Calculated properties

At the GGA-PBE level, cubic zinc fluorozirconate (keeping the NiZrF6 lattice) shows a Poisson's ratio from the Hill-averaged bulk and shear moduli of 0.346, a longitudinal wave velocity of the polycrystalline aggregate of 6.225 km/s, a polycrystalline shear wave velocity of 3.020 km/s and a Debye temperature from elastic constants of 397.1 K. At the GGA-PBE level, copper(II) aluminate spinel shows a Poisson's ratio from the Hill-averaged bulk and shear moduli of 0.394, a longitudinal wave velocity of the polycrystalline aggregate of 7.370 km/s, a polycrystalline shear wave velocity of 3.087 km/s and a Debye temperature from elastic constants of 486.9 K. At the r²SCAN level, half-Heusler ScNiSb shows a Poisson's ratio from the Hill-averaged bulk and shear moduli of 0.231, a longitudinal wave velocity of the polycrystalline aggregate of 5.639 km/s, a polycrystalline shear wave velocity of 3.338 km/s and a Debye temperature from elastic constants of 414.7 K. According to GGA-PBEsol, cubic ZrO2 (space group Fm-3m) has a Poisson's ratio from the Hill-averaged bulk and shear moduli of 0.307, a longitudinal wave velocity of the polycrystalline aggregate of 8.003 km/s, a polycrystalline shear wave velocity of 4.223 km/s and a Debye temperature from elastic constants of 636.8 K. Measurements on ZrO2 (Fm-3m) find a Poisson's ratio of 0.31 (cubic, 298 K). Measurements on ZrO2 (phase not stated) find a longitudinal speed of sound of 7020 m/s (ceramic, sample density 5.70 g/cm3) and a transverse speed of sound of 3660 m/s (ceramic, sample density 5.70 g/cm3). At the r²SCAN level, N4 Ti1 Zr3 (space group Pm-3m) shows a Poisson's ratio from the Hill-averaged bulk and shear moduli of 0.244, a longitudinal wave velocity of the polycrystalline aggregate of 8.465 km/s, a polycrystalline shear wave velocity of 4.924 km/s and a Debye temperature from elastic constants of 719.6 K. At the r²SCAN level, cubic perovskite strontium manganese trioxide (P = 4.5 GPa) shows a Poisson's ratio from the Hill-averaged bulk and shear moduli of 0.223, a longitudinal wave velocity of the polycrystalline aggregate of 8.179 km/s, a polycrystalline shear wave velocity of 4.881 km/s, a Debye temperature from elastic constants of 729.0 K, a density of states within about 0.2 eV of the Fermi energy of 0.124 states/eV per atom and a DOS spin polarization near E_F of -40.83 %. At the GGA-PBE level, Mo1 Pt1 Si1 (space group F-43m) shows a Poisson's ratio from the Hill-averaged bulk and shear moduli of 0.487. According to LDA, cubic rubidium tribromoplumbate has a Poisson's ratio from the Hill-averaged bulk and shear moduli of 0.333, a longitudinal wave velocity of the polycrystalline aggregate of 2.814 km/s, a polycrystalline shear wave velocity of 1.407 km/s and a Debye temperature from elastic constants of 139.6 K. At the r²SCAN level, antifluorite dimagnesium germanide shows a Poisson's ratio from the Hill-averaged bulk and shear moduli of 0.157, a longitudinal wave velocity of the polycrystalline aggregate of 6.249 km/s, a polycrystalline shear wave velocity of 3.986 km/s and a Debye temperature from elastic constants of 469.1 K. Experiment gives Mg2Ge (Fm-3m) a Debye temperature of 492 K (from elastic constants measured by sound velocities at 80-300 K). According to WC, Pt1 S1 Te1 (space group F-43m) has a Poisson's ratio from the Hill-averaged bulk and shear moduli of 0.309, a longitudinal wave velocity of the polycrystalline aggregate of 3.108 km/s, a polycrystalline shear wave velocity of 1.635 km/s and a Debye temperature from elastic constants of 187.2 K. At the GGA-PBE level, aluminium antimonide (space group F-43m) (keeping the GaSb lattice) shows a Poisson's ratio from the Hill-averaged bulk and shear moduli of 0.263, a longitudinal wave velocity of the polycrystalline aggregate of 4.673 km/s, a polycrystalline shear wave velocity of 2.649 km/s and a Debye temperature from elastic constants of 282.2 K. When unstrained AlSb (F-43m) is measured, the Poisson's ratio is 0.268 (isotropic average of measured elastic constants), the longitudinal speed of sound is 4.85 km/s (298 K), the transverse speed of sound is 2.84 km/s and the Debye temperature is 292 K (referred to 0 K). At the vdW-DF2 level, caesium lead triiodide (space group Pm-3m) (keeping the CsPbBr3 lattice) shows a Poisson's ratio from the Hill-averaged bulk and shear moduli of 0.360.